First-principles data

[G0W0 with the Bethe-Salpeter equation (from r²SCAN)] BaK2Br4 (I-42d): calculated optical gap by G0W0 and the Bethe-Salpeter equation = 6.37 eV, energy of the lowest direct exciton by G0W0 and the Bethe-Salpeter equation = 6.40 eV, calculated binding energy of the exciton that the optical gap counts = 0.78 eV
[the learned potential PET-MAD, at its own relaxed structure and not DFT's] NbO2Br (niobium dioxide bromide) (P3m1): volume, as a learned potential alone relaxes it = 21.15 Å³ per atom, formation energy, as a learned potential alone relaxes it = -2.264 eV per atom, energy above rivals, as a learned potential alone relaxes it = 83 meV per atom
[r²SCAN+rVV10] α-zinc pyrovanadate (C2/c): volume = 13 Å³ per atom [experiment: Zn2V2O7 (C2/m): volume 12.71 Å³/atom (diffraction)]
[r²SCAN+rVV10] LiSr2CuN2 (C2/m): density = 3.94 g/cm³, energy above competing phases = 62 meV/atom, cohesive energy = 3.79 eV/atom
[r2SCAN meta-GGA] In2NiTb (Cmcm) (remark: 4f moments left out): net magnetic moment = 0.0 μB per atom
[r2SCAN meta-GGA] RhK3Ge (P21/m): calculated band gap = 0.0 eV
[r2SCAN meta-GGA] Na3Li2ReO6 (C2/m): density = 4.88 g/cm³, energy above competing phases = 11 meV/atom, cohesive energy = 4.58 eV/atom
[HSE06 hybrid DFT] rhombohedral CuI (R-3m): calculated band gap = 3.0 eV [experiment: CuI (F-43m): band gap 3.0 eV (approximate)]
[r²SCAN, from the Fermi surface] La4Pt2Au (C2/c): mean plasma frequency = 2.21 eV
[r²SCAN+rVV10] Fe2ScP (Fm-3m): density = 6.78 g/cm³, energy above competing phases = 609 meV/atom, cohesive energy = 4.65 eV/atom
[r2SCAN meta-GGA] SnRh (Pnma): volume = 19 Å³ per atom [experiment: SnRh (P213): volume 16.90 Å³/atom (diffraction)]
[r²SCAN+D4] NbBr2F2 (Immm): net magnetic moment = 0.0 μB per atom
[r²SCAN's bands fitted to HSE06's (with spin-orbit coupling)] copper monobromide-IV, temperature: 300, bands: hse06, carriers: holes, doping: 19: band gap of the bands used, in HSE06 with spin-orbit coupling = 2.35 eV
[r²SCAN+rVV10, averaged at 300 K] HgAsO3 (P-31m): mean hole mass = 0.79 mₑ
[r2SCAN meta-GGA] CaPtH2 (P4/mmm): formation energy = -0.7 eV per atom
[HSE06 hybrid DFT] lithium azide (LiN3) (C2/m): calculated band gap = 5.1 eV
[r2SCAN meta-GGA] Al4Mg4Si3 (Immm): share of sunlight that a flat surface absorbs = 24 %, plasmonic quality −ε1/ε2 at 300 nm = 2.16, reflectance at 300 nm = 82 %, transmittance of daylight through a film 10 nm thick = 18 %, contrast of the reflectance between polarisations at 300 nm = 14 points
[r2SCAN meta-GGA] Li2MoO4 (lithium orthomolybdate) (Fd-3m): electronic permittivity = 3.30, lowest optical vibration at Γ = 128 cm⁻¹, highest vibration at Γ, with the longitudinal shift = 923 cm⁻¹
[r²SCAN+rVV10] YCsTe2 (P63/mmc): density = 5.11 g/cm³, energy above competing phases = -89 meV/atom, cohesive energy = 4.21 eV/atom
[DD-r²SCANH with spin-orbit coupling] NaSnCl3 (sodium trichlorostannate) (Pnma): excess of the least direct gap over the band gap by DD-r2SCANH = 0.08 eV
[r²SCAN+rVV10] ThSe (thorium monoselenide) (P4/nmm): energy above competing phases = -75 meV/atom, states at Fermi level = 0.63 per eV per atom
[r2SCAN meta-GGA] Pd2RhLi3 (P-6m2) (remark: the magnetic order is undecided): net magnetic moment = 0.0 μB per atom
[r²SCAN, averaged at 300 K] ordered SrMg1.2Hg0.8P2 (C2/m): mean hole mass = 0.46 mₑ
[GGA-PBEsol] NaAsF4 (C2): formation energy = -2.4 eV per atom
[r²SCAN+D4] PtI2 (platinous iodide) (P21/c): volume = 32 Å³ per atom
[r²SCAN+rVV10] chalcopyrite-type copper iron diselenide: mean electron effective mass = 1.84 electron masses
[r²SCAN, of the electrons alone, at long wavelengths] NaPF6 (sodium hexafluorophosphate) (Fm-3m): birefringence = 0.000, refractive index = 1.289
[r²SCAN+rVV10] BiGaTh (Cmcm): volume = 27 Å³ per atom
[HSE06 hybrid DFT] NaBiI4O12 (Cc): calculated least direct gap = 4.50 eV
[r2SCAN meta-GGA] HgBrF (Pmmn): electronic permittivity by r2SCAN = 4.03
[r2SCAN meta-GGA] TlTe (thallium monotelluride) (Fm-3m): volume = 33 Å³ per atom [experiment: TlTe (I4/mcm): volume 32.37 Å³/atom (diffraction)]
[linear response in r²SCAN] Ga8In2Tl2Cu3 (I4/mmm): electron-phonon coupling λ in r2SCAN = 0.88